[PET-MAD-S 1.6 (machine-learned potential)] CdSnPBi in R3m: formation energy = -0.06 eV/atom
[PET-OMAD-S (machine-learned potential)] NbW₂MoS₈ in P3m1, neutral Nb on the W site (site 1 of 2), 36-atom cell, from the pure elements (remark: doubtful: it includes the strain energy of another functional's geometry): formation energy = -0.87 eV
[hybrid DFT (HSE06)] HfTiO4 in P2/c, (001) surface, 7.6 Å film: theoretical smallest direct gap = 3.800 eV
[MACE-MPA-0 (machine-learned potential)] orthorhombic NiGe in Pnma: volume = 13.7 Å³/atom [measured: volume 13.40 Å³/atom (diffraction)]